{"formula": "α-MnS", "sg": "Fm-3m", "measured": "ordered moment = 5 μB (α, for Mn, 4.2 K)", "xc": "AM05", "spin contribution to the Mn magnetic moment [μ_B]": 2.98}
{"formula": "FeB-type MnB", "sg": "Pnma, orthorhombic", "xc": "optB86b-vdW", "spin contribution to the Mn magnetic moment [μ_B]": 1.80}
{"formula": "tetragonal BaMn2P2", "sg": "I4/mmm, tetragonal", "measured": "ordered moment = 4.2 μB (ThCr2Si2-type tetragonal, powder, for Mn, neutron diffraction)", "xc": "vdW-DF-cx", "spin contribution to the Mn magnetic moment [μ_B]": 1.43}
{"formula": "tetragonal MnSn2", "sg": "I4/mcm, tetragonal", "measured": "ordered moment = 2.3 μB (tetragonal, for Mn, neutron diffraction)", "xc": "hybrid DFT (HSE06)", "spin contribution to the Mn magnetic moment [μ_B]": 4.13}